PtTiSi (No. 62) (biaxially strained by +1% in the (001) plane) was studied in DFT-PBEsol, where its volume equals 14.7 Å^3/atom.
AgGaS2 (P-6m2) was studied in r²SCAN+D3(BJ), where its volume equals 22.8 Å^3/atom. Experimentally, AgGaS2 (I-42d) has a volume of 21.15 Å³/atom (diffraction).
Within DFT-PBEsol, B₄PSb₃ (No. 8) is found to have a volume of 16.2 Å^3/atom.
NbYO₄ (No. 65) (at 3 GPa) was studied in LAK, where its volume equals 13.3 Å^3/atom. In experiments on NbYO4 (C2/c) at ambient pressure, the volume is 12.22 Å³/atom (diffraction).
SnZnCu₂O₄ (No. 164) (at 2 GPa) was studied in SevenNet-l3i5 (machine-learned potential), where its volume equals 13.4 Å^3/atom.
AuAg2Sn3 (Fmm2) (-2% uniaxial strain along [100]) was studied in DFT-PBEsol, where its volume equals 21.0 Å^3/atom.
Ga₂NiLi (No. 225) was studied in SevenNet-l3i5 (machine-learned potential), where its volume equals 13.0 Å^3/atom.
ZnMgTe₂ (No. 156) was studied in DFT-PBE, where its volume equals 32.0 Å^3/atom.
Within PET-OMat-S+D3(BJ) (machine-learned potential), Ga₅PAs₄ (No. 8) is found to have a volume of 22.4 Å^3/atom.
RuNdO₃ (No. 221) was studied in LAK, where its volume equals 12.8 Å^3/atom.
Within PET-OMAD-S (machine-learned potential), Ti₂CaBaO₆ (No. 123) (uniaxial strain ε = +2% along [001]) is found to have a volume of 12.1 Å^3/atom.
Within PET-OMat-S (machine-learned potential), Zn₈Co₅ (No. 217) is found to have a volume of 12.8 Å^3/atom.
Within DFT-PBEsol, Al₄LiPd (No. 166) (at 7.5 GPa) is found to have a volume of 15.8 Å^3/atom.
Within r²SCAN+D3(BJ), trigonal Se (biaxially strained by +3% in the (0001) plane) is found to have a volume of 28.4 Å^3/atom. Measurements on unstrained Se (P3121) find a volume of 27.26 Å³/atom (diffraction).
Within MEAM (force field), Ni₃Co₃FeMn (No. 115) (biaxially strained by +2.4% in the (001) plane) is found to have a volume of 11.5 Å^3/atom.
Within DFT-PBE, Mn₂Mg₂As (No. 42) is found to have a volume of 18.0 Å^3/atom.
Within revTPSS, Al4P2AsSb (Pmm2) (at 8 GPa) is found to have a volume of 21.1 Å^3/atom.
Within DFT-r2SCAN, PtGe (P213) is found to have a volume of 16.5 Å^3/atom. In the lab, PtGe (Pnma) shows a volume of 16.08 Å³/atom (diffraction).
Si₃C (No. 115) (biaxially strained by +2.4% in the (001) plane) was studied in DFT-PBEsol, where its volume equals 15.0 Å^3/atom.
Hg₃CdSe₂Te₂ (No. 6) was studied in Stillinger-Weber (force field), where its volume equals 30.8 Å^3/atom.
MgCd4O5 (R-3m) was studied in DFT-PBEsol, where its volume equals 12.3 Å^3/atom.
Within DFT-r2SCAN, HfMg (No. 166) is found to have a volume of 21.8 Å^3/atom.
Within DFT-PBEsol, ZnK₄As₂ (No. 166) is found to have a volume of 35.7 Å^3/atom. As measured, it has a volume of 36.67 Å³/atom (293 K, diffraction).
Within DFT-PBEsol, NiRu (P4/mmm) is found to have a volume of 11.9 Å^3/atom.
Within PET-OMat-S (machine-learned potential), CuAgBr₂ (No. 156) (biaxially strained by +0.5% in the (0001) plane) is found to have a volume of 26.9 Å^3/atom.
NiPtSi₄ (No. 166) was studied in DFT-PBEsol, where its volume equals 14.6 Å^3/atom.
Al₂Pt₄CoMn (No. 166) (at 10 GPa) was studied in DFT-PBEsol, where its volume equals 13.4 Å^3/atom.
FeCrTi₂O₆ (No. 1) was studied in PBE+U, where its volume equals 11.1 Å^3/atom.
Within Stillinger-Weber (force field), ZnCd₃Te₂Se₂ (No. 35) is found to have a volume of 29.3 Å^3/atom.
Within SevenNet-0 (machine-learned potential), RuSc₃C₄ (No. 71) is found to have a volume of 11.7 Å^3/atom. When it is measured, the volume is 11.51 Å³/atom (293 K, diffraction).
Within DFT-PBEsol, AuLi₂Cl₃ (No. 164) is found to have a volume of 17.8 Å^3/atom.
Within SevenNet-0 (machine-learned potential), Zn₂CdMgO₄ (No. 160) (biaxially strained by +1.5% in the (0001) plane) is found to have a volume of 13.7 Å^3/atom.